First-principles data

rhombohedral Ca$_{2}$LaTaSe$_{6}$ [R-3] was studied in r2SCAN, where its wavenumber of the lowest-lying optical phonon at the Brillouin zone centre (negative if imaginary) equals 39.00 1/cm.
tetragonal LiRbNa$_{2}$Se$_{2}$ [P4mm] was studied in PET-OMat-S+D3(BJ) (machine-learned potential), where its mean atomic volume equals 27 Å³ per atom.
NaSrAs [F-43m] was studied in PBEsol (remark: doubtful), where its mean clamped-ion dielectric constant equals 6.540 and its long-wavelength refractive index n$_{∞}$ averaged over polarisation directions equals 2.557.
Within HSE06, AlBN2 [Pm] (-1.5% biaxial strain in the (100) plane) is found to have a theoretical minimum direct energy gap of 4.364 eV.
Within HSE06, monoclinic Sn$_{2}$GeSi [C2] is found to have a theoretical electronic band gap of 0.4 eV.
hexagonal ScN [P-6m2] was studied in HSE06, where its mean atomic volume equals 12 Å³ per atom. As measured, ScN (Fm-3m) has a volume of 10.94 Å³/atom (diffraction).
monoclinic SrPb$_{5}$Te$_{6}$ [C2/m] (at 3 gigapascals) was studied in PBEsol (remark: doubtful), where its ε(0) equals 65.
Within r2SCAN, CuAu-ordered GaAlAs$_{2}$ [P-4m2] ((100) in-plane biaxial strain of -0.75%) (remark: without LO-TO splitting) is found to have a highest-frequency Γ mode without LO–TO splitting of 379 1/cm.
hexagonal KGaGe [P6$_{3}$/mmc] (cell parameters taken from KGaSi) was studied in PET-MAD-S 1.6+D3(BJ) (machine-learned potential), where its wavenumber of the lowest-lying optical phonon at the Brillouin zone centre (negative if imaginary) equals 47.92 1/cm.
Within optB88-vdW, monoclinic SnSeS$_{4}$ [P2/m] (at 8 gigapascals) is found to have a wavenumber of the lowest-lying optical phonon at the Brillouin zone centre (negative if imaginary) of 85.59 1/cm.
monoclinic Li$_{4}$AgAu$_{3}$O$_{4}$ [C2/m] was studied in r2SCAN, where its bulk modulus equals 74 GPa.
tetragonal Mg$_{2}$Sc$_{2}$Pd [I4/mmm] was studied in r2SCAN (remark: without LO-TO splitting), where its highest-frequency Γ mode without LO–TO splitting equals 272 1/cm.